FeMoSe4Cl (space group P4/nmm) | rVV10 | DOS within ~0.4 eV of E_F: 0.706 states/eV per atom | highest spin magnetic moment among all atomic sites: 2.913 μ_B
rhombohedral Au4In3Sn3Sb2 (space group R3m) | HSE03 | DOS within ~0.4 eV of E_F: 0.389 states/eV per atom
cubic cobalt diphosphide (CoP2) (space group Pa-3) | WC | DOS within ~0.4 eV of E_F: 0.783 states/eV per atom
cubic Y3As4 (space group I-43d) | MS0 | DOS within ~0.4 eV of E_F: 0.597 states/eV per atom
monoclinic V4Pd5Pt3 (space group C2) | GGA-PBEsol | DOS within ~0.4 eV of E_F: 0.793 states/eV per atom
monoclinic TaPt3Se8 (space group C2/m), uniaxially strained by -0.8% along [001] | HSE03 | DOS within ~0.4 eV of E_F: 0.219 states/eV per atom
tetragonal Ir2Si3 (space group P-4c2) | N12 | DOS within ~0.4 eV of E_F: 0.507 states/eV per atom
Pb4Fe3O8Cl (space group P4/mmm), at 3 GPa | r²SCAN | DOS within ~0.4 eV of E_F: 0.172 states/eV per atom | spin polarization around the Fermi energy: -62.39 % | highest spin magnetic moment among all atomic sites: 4.087 μ_B; vs experimental value: Pb4Fe3O8Cl (P4/mmm): ordered moment 3.94 μB (for Fe, at 10 K, by neutron diffraction, on a powder)
monoclinic Ag8In3 (space group C2/m), +1.2% [100]/[010] shear strain | r²SCAN | DOS within ~0.4 eV of E_F: 0.267 states/eV per atom | strain energy: 0.464 meV atom⁻¹ | shearing stress (τ): 0.629 GPa
trigonal Hf3CrSe8 (space group P-3m1) | LDA | DOS within ~0.4 eV of E_F: 0.353 states/eV per atom | spin polarization around the Fermi energy: 51.37 % | highest spin magnetic moment among all atomic sites: 2.474 μ_B
monoclinic W3MoGe2Si6 (space group Pm), uniaxially strained by +1% along [010] | LDA | DOS within ~0.4 eV of E_F: 0.162 states/eV per atom
orthorhombic Ir3SiO8 (space group Immm) | HSE06 | DOS within ~0.4 eV of E_F: 0.255 states/eV per atom
tetragonal Ba4Ti3Se10 (space group I4/mmm) | GGA-PBEsol | DOS within ~0.4 eV of E_F: 0.294 states/eV per atom
cubic Co2Sn3Pb (space group Pn-3m) | SCAN+rVV10 (remark: doubtful) | DOS within ~0.4 eV of E_F: 0.695 states/eV per atom
orthorhombic LiMnSbO (space group Pmma), in the unit cell of LiMnAsO | BEEF-vdW | DOS within ~0.4 eV of E_F: 0.241 states/eV per atom | highest spin magnetic moment among all atomic sites: 2.785 μ_B
tetragonal Nb12MoW3 (space group I4/mmm), -0.5% biaxial strain parallel to (001) | GGA-PBEsol | DOS within ~0.4 eV of E_F: 1.074 states/eV per atom | strain energy: 1.099 meV atom⁻¹ | mean in-plane stress (negative in compression): -1.586 GPa
monoclinic Zr3Pt2Ni (space group P21/m) | TM | DOS within ~0.4 eV of E_F: 0.756 states/eV per atom
monoclinic Sc2Ge2Se7 (space group C2/m) | r²SCAN | DOS within ~0.4 eV of E_F: 0.163 states/eV per atom
orthorhombic CuNiO2 (space group Pmmm), uniaxially strained by +1% along [010] | optPBE-vdW | DOS within ~0.4 eV of E_F: 0.552 states/eV per atom
trigonal Ga3Al5N7P (space group P3m1), +0.75% [1-100]/[0001] shear strain | GGA-PBEsol | DOS within ~0.4 eV of E_F: 0.066 states/eV per atom | strain energy: 0.159 meV atom⁻¹ | shearing stress (τ): 0.571 GPa
orthorhombic SrCd6ZnAg3 (space group Amm2) | r2SCAN+D3(BJ)-ATM | DOS within ~0.4 eV of E_F: 0.380 states/eV per atom
monoclinic Ta4RuCo7 (space group P2/m), under biaxial strain of +2.4% in the (001) plane, other dimensions fixed | GGA-PBEsol | DOS within ~0.4 eV of E_F: 1.462 states/eV per atom | spin polarization around the Fermi energy: -13.00 % | highest spin magnetic moment among all atomic sites: 0.565 μ_B | mean in-plane stress (negative in compression): 12.81 GPa
rhombohedral Cr3MnSe8 (space group R-3m), -3% biaxial strain parallel to (0001) | r2SCAN+rVV10 | DOS within ~0.4 eV of E_F: 0.423 states/eV per atom | spin polarization around the Fermi energy: 60.36 % | highest spin magnetic moment among all atomic sites: 3.259 μ_B | strain energy: 13.30 meV atom⁻¹ | mean in-plane stress (negative in compression): -3.354 GPa
orthorhombic Ni3Sn2Sb (space group Cmcm) | SCAN | DOS within ~0.4 eV of E_F: 0.455 states/eV per atom